Calculated properties

We ran PBE+D3(BJ) on Bi2Te3 [R-3m] ((0001)-plane biaxial strain: -2.25%) and found that its volume is 32.8 Å³/atom. As measured, unstrained Bi2Te3 (R-3m) has a volume of 33.95 Å³/atom (diffraction).

We ran rigid-ion Morse (force field) on MgZn3O4 [P3m1] ((0001)-plane biaxial strain: -0.8%) and found that its volume is 11.7 Å³/atom.

When La3YAl4O12 [Im-3m] (at 3 GPa) is calculated with PET-OMat-S (machine-learned potential), the volume is 10.7 Å³/atom.

When TiTa2NbC4 [Cmmm] (-0.8% biaxial strain in the (001) plane) is calculated with DFT (PBE), the volume is 10.8 Å³/atom.

When In5GaN4As2 [P31m] is calculated with DFT (PBEsol), the volume is 18.3 Å³/atom.

We ran DFT (PBE) on SrBiNO2 [I4/mcm] (under 7.5 GPa) and found that its volume is 14.9 Å³/atom.

We ran WC on GeSiO4 [P63] and found that its volume is 16.8 Å³/atom.

We ran DFT (PBEsol) on HfZrW2Mo2 [Imm2] and found that its volume is 17.9 Å³/atom.

We ran DFT (PBE) on YGa2N3 [Immm] and found that its volume is 11.7 Å³/atom.

When theta-Al2O3 is calculated with DFT-LDA, the volume is 9.1 Å³/atom. As measured, it has a volume of 9.37 Å³/atom (diffraction).

When SiO2 [P6222] is calculated with r2SCAN meta-GGA, the volume is 13.6 Å³/atom. As measured, it has a volume of 13.23 Å³/atom (diffraction).

We ran DFT (PBE) on AuCuSn2 [P-3m1] and found that its volume is 21.5 Å³/atom.

We ran r²SCAN+rVV10 on ZrWMo2Se2Te6 [Pm] (under 4 GPa) and found that its volume is 23.6 Å³/atom.

We ran MACE-MPA-0 (machine-learned potential) on KLaTi2O6 [I-42m] and found that its volume is 12.1 Å³/atom.

When In3AlSb4 [R3m] is calculated with MACE-MPA-0 (machine-learned potential), the volume is 34.5 Å³/atom.

We ran MACE-MPA-0 (machine-learned potential) on TaAs [I4_1md] and found that its volume is 17.5 Å³/atom.

We ran DFT (PBE) on MgPdF4 [Cmmm] and found that its volume is 13.0 Å³/atom.

When In4Se3S [P3m1] is calculated with PBE+D3(BJ), the volume is 28.7 Å³/atom.

We ran PET-OMAD-S (machine-learned potential) on Pb3SeTe2 [I4/mmm] and found that its volume is 31.9 Å³/atom.

We ran PET-MAD-S 1.6 (machine-learned potential) on AlInGa2Sb4 [P-4m2] ((100)-plane biaxial strain: -1%) and found that its volume is 30.1 Å³/atom.

We ran PET-OMAD-S (machine-learned potential) on K2TeCl6 [Fm-3m] (under 1 GPa) and found that its volume is 26.9 Å³/atom. When K2TeCl6 (Fm-3m) at ambient pressure is measured, the volume is 28.96 Å³/atom (diffraction).

We ran PBE+D3(BJ) on WSSe [P-6m2] (under 1 GPa) and found that its volume is 18.2 Å³/atom.

We ran r2SCAN meta-GGA on Ag2TlSe2 [I4/mmm] and found that its volume is 24.6 Å³/atom.

When alpha-TeO2 [P41212] is calculated with DFT (PBE), the volume is 15.7 Å³/atom. In experiments on it, the volume is 14.66 Å³/atom (diffraction).